Calculated properties

Compound, Space group, Case, Theory, Remark, Result, expt.
tetragonal MgVRh2, "P4/mmm, no. 123", -, TM, -, mean density of states in a window of roughly ±0.2 eV centred on EF 1.030 states/eV per atom; ⟨vF⟩ 3.113 10⁵ m/s, -
tetragonal SnC, "P4_2/mnm, no. 136", +0.5% uniaxial strain along [001], PBEsol, doubtful, static εr 13.2, -
orthorhombic InGaN2, "Pmn2_1, no. 31", -, rev-vdW-DF2, -, calculated E_gap 0.43 eV, "In0.5Ga0.5N (alloy, wurtzite, P63mc): band gap 1.75 eV (film, 295 K, optical absorption)"
orthorhombic W2CuPt, "Pmmm, no. 47", -, PBEsol, -, minimum optical phonon frequency ω_min at the Γ point (imaginary modes negative) 80.48 cm-1, -
tetragonal Ag2CuAsTe4, "I-4, no. 82", +1% biaxial strain in the (110) plane, PET-OMAD-S (machine-learned potential), -, mean atomic volume 29.2 Å³ per atom, -
Li2GaAlO4, I-4, -, r2SCAN0, -, calculated Eg^dir 7.148 eV, -
rhombohedral Zr2AlN, "R3m, no. 160", -, MACE-MPA-0 (machine-learned potential), -, mean atomic volume 16.4 Å³ per atom, -
rhombohedral MnFeO3, "R3, no. 146", -, WC, -, mean density of states in a window of roughly ±0.2 eV centred on EF 0.619 states/eV per atom; spin polarisation of the electronic states near the Fermi level -8.31 %; maximum atom-resolved spin moment 3.623 Bohr magnetons, -
tetragonal LaMg6Al2, "P4/mmm, no. 123", -, PET-MAD-S 1.6 (machine-learned potential), -, minimum optical phonon frequency ω_min at the Γ point (imaginary modes negative) 99.53 cm-1, -
trigonal Sn3Pt2S8Se2, "P3m1, no. 156", -, r2SCAN+rVV10+SOC, -, enthalpy of formation -0.52 eV atom⁻¹, -
MgLa2Ag, Fm-3m, -, HSE06, -, elastic modulus C44 28.74 GPa; Poisson's ratio (Voigt–Reuss–Hill average) 0.328, -
monoclinic Ba2Nb2O7, "C2/m, no. 12", -, vdW-DF-cx, -, effective mass of electrons 1.54 m_e, -
gray tin (Sn), -, -, optB88-vdW, -, mean atomic volume 36.6 Å³ per atom, volume 34.19 Å³/atom (diffraction)
tetragonal SrCu2O2, "I4_1/amd, no. 141", -, OFR2, -, calculated Eg^dir 1.888 eV, "optical gap 3.3 eV (tetragonal, direct, approximate)"
Sb2AsSe, C2/m, -, MACE-MPA-0 (machine-learned potential), doubtful: it relaxed to a cell whose proportions differ from the given one's by over 8%, maximum zone-centre vibrational frequency of the computational cell 134.7 cm-1, -
rhombohedral MgGa2As2O7, "R32, no. 155", -, PBEsol, -, minimum optical phonon frequency ω_min at the Γ point (imaginary modes negative) 22.47 cm-1; average electronic part of the relative permittivity 3.640; directionally averaged long-wavelength refractive index 1.908; optical anisotropy Δn (ne − no) -0.139, -